First-principles data

Experiment gives SnS2 (P-3m1) a smallest direct gap of 2.88 eV (CdI2 type (C6), direct transition, optical absorption). At the DD-RSH-CAM with spin-orbit coupling level, 2H-SnS2 (structure from r2SCAN with the rVV10 vdW correction) shows a calculated Eg (direct) of 3.13 eV. In experiments on RuSb2 (Pnnm), the volume is 21.05 Å³/atom (diffraction). At the r2SCAN+D3 level, marcasite-type RuSb2 shows a V/N of 21.2 Å³ per atom. Measurements on CeS (Fm-3m) find a = 5.778 Å (cubic). According to vdW-DF3-opt2, CeS [Fm-3m] has a unit cell dimension a of 5.651 Å. In experiments on Ta4CaO11 (P6322), a = 6.23, c = 12.22 Å (calciotantite). According to DFT-PBEsol, calciotantite (Ta4CaO11) has a unit cell dimension a of 6.203 Å and a unit-cell edge length c of 12.295 Å.